Compound, Symmetry, Functional, Volume [Å³/atom], measured
Al₂Ni₆Ho₃, Im3̄m, DFT (r2SCAN), 16, volume 15.96 Å³/atom (diffraction)
NbZrSr₂Rb₄O₇N, Pc, r2SCAN+rVV10, 17, -
Al₈Sc₇NaRb₂F₄₈, R3̄m, DFT (r2SCAN), 14, -
Ba₄Cu₃O₉Se, R3m, r2SCAN+U, 15, -